crystal, space group, system, theory, remark, result, experimental value
TiTa₂VC₄, #160, -, PET-OMAD-S (machine-learned potential), without LO-TO splitting, highest zone-center phonon 710 cm⁻¹, -
tetragonal perovskite BaTiO₃, -, "+5.4% shear, axes [100] and [001]", LDA+U, doubtful, calculated band gap 1.95 eV, unstrained BaTiO3 (P4mm): band gap = 3.25 eV
Y₂PdMn₃Al₄, #115, -, PBEsol, -, volume 17.7 Å³ per atom, -
L10 FePt, #123, "+3% shear, axes [110] and [001]", r2SCAN, -, magnetic moment 1.77 μB per atom, unstrained FePt (P4/mmm): net moment = 1.7 μB/atom
GdZnAsO, #129, -, r2SCAN, -, largest spin moment on one atom 6.751 μB, -
Mg₃S₂Te, #71, -, r2SCAN-L, -, hole mass (harmonic mean over directions) 0.459 m_e, -
K₂ZrF₆, #189, -, PBEsol, -, lowest optical phonon at the zone centre (negative if imaginary) 76.31 cm⁻¹, -
Ta₃Mo₅, #44, -, OFR2, -, density of states within about 0.2 eV of the Fermi level 0.500 states/eV per atom, -
YNi2Ge2, P4/nmm, on the lattice of YPt2Ge2, SOGGA11, -, density of states within about 0.2 eV of the Fermi level 0.703 states/eV per atom, -
CoMgGe, P4/nmm, -, MACE-MPA-0 (machine-learned potential), -, formation energy -0.29 eV per atom, -
Co₂Pd₃Fe, #25, uniaxially strained by -1.5% along [001], EAM (force field), -, volume 13.2 Å³ per atom, -
CrMoF6, R-3, -, PBEsol+DMFT, -, calculated band gap 3.32 eV, -
Pb5Si3Ge2, Cm, -, PBEsol, -, density of states within about 0.2 eV of the Fermi level 0.288 states/eV per atom, -
C₆H₂B₂Cl₂O₄, #2, under 4 GPa pressure, LDA, -, calculated band gap 2.78 eV, -
RhCo₅Ni₄, #156, "(0001) biaxial strain, ε∥ = -2.25%, ε⊥ = 0", PBEsol, -, "density of states within about 0.2 eV of the Fermi level 1.076 states/eV per atom; spin polarisation near the Fermi level -53.15 %; largest spin moment on one atom 1.713 μB; energy relative to the unstrained cell 22.22 meV/atom; mean in-plane stress, positive in tension -15.16 GPa", -
Sc₄SeTe₂, #166, -, BEEF-vdW, -, density of states within about 0.2 eV of the Fermi level 1.046 states/eV per atom, -
Ta₃WO₆, #146, -, PET-OMAD-S (machine-learned potential), -, volume 11.1 Å³ per atom, -
CaGe₂O₅, #2, -, PBEsol, -, calculated smallest direct gap 2.588 eV, -
PtAg₃, #221, under 4 GPa pressure, r2SCAN, -, lattice constant a 4.019 Å; density 13.27 g/cm³; mean distance to the nearest neighbour 2.842 Å; shortest distance from Pt to its first shell of neighbours 2.842 Å; longest distance from Pt to its first shell of neighbours 2.842 Å; change in volume -2.663 %, -
stannite Cu2ZnSiTe4, I-42m, +2.4% biaxial strain in the (001) plane, SevenNet-l3i5 (machine-learned potential), -, "energy relative to the unstrained cell 5.403 meV/atom; mean in-plane stress, positive in tension 1.296 GPa", -
Hf₂V₂CN₃, #65, -, PET-OMat-S (machine-learned potential), -, lowest optical phonon at the zone centre (negative if imaginary) 126.2 cm⁻¹, -
BaVNiP₂, #119, -, MACE-MPA-0 (machine-learned potential), -, volume 19.6 Å³ per atom, -
Na2Pt4SeS5, Cm, -, evGW0@r2SCAN, -, calculated smallest direct gap 1.992 eV, -
Li₂SnTe₃, #8, Cm site ordering, PBEsol, -, formation energy -0.46 eV per atom, -
WTi2O6, P-31m, -, LDA, -, magnetic moment 0.04 μB per atom, -
C₂H₆Se₆, #14, uniaxially strained by -0.5% along [010], HSE06+D3, -, calculated band gap 1.38 eV, -
Ni₃Ga, #139, -, PBEsol, -, mean Fermi velocity 1.831 10⁵ m/s; shear modulus (Hill average) 73.53 GPa; Young's modulus (Hill average) 197.3 GPa; elastic constant C11 282.4 GPa; elastic constant C12 146.6 GPa; elastic constant C13 193.8 GPa, -
Y₆CP₂S₃, #12, -, r2SCAN, -, lattice constant a 17.07 Å; lattice constant b 3.876 Å; lattice constant c 7.880 Å; density 4.611 g/cm³; mean distance to the nearest neighbour 2.673 Å; β of the conventional cell 103.6 °, -
Sr₃Mg₂Ag₂Bi₄, #164, -, r2SCAN, -, bulk modulus 40 GPa, -
HgF, I4/mmm, -, HSE06+D3(BJ), -, calculated smallest direct gap 3.474 eV, -
Zn₂Ta₃O₈, #12, -, MACE-MPA-0 (machine-learned potential), -, lowest optical phonon at the zone centre (negative if imaginary) 54.29 cm⁻¹, -
AgInTeS, I212121, +1% uniaxial strain along [100], PET-MAD-S 1.6+D3(BJ) (machine-learned potential), -, volume 28.3 Å³ per atom, -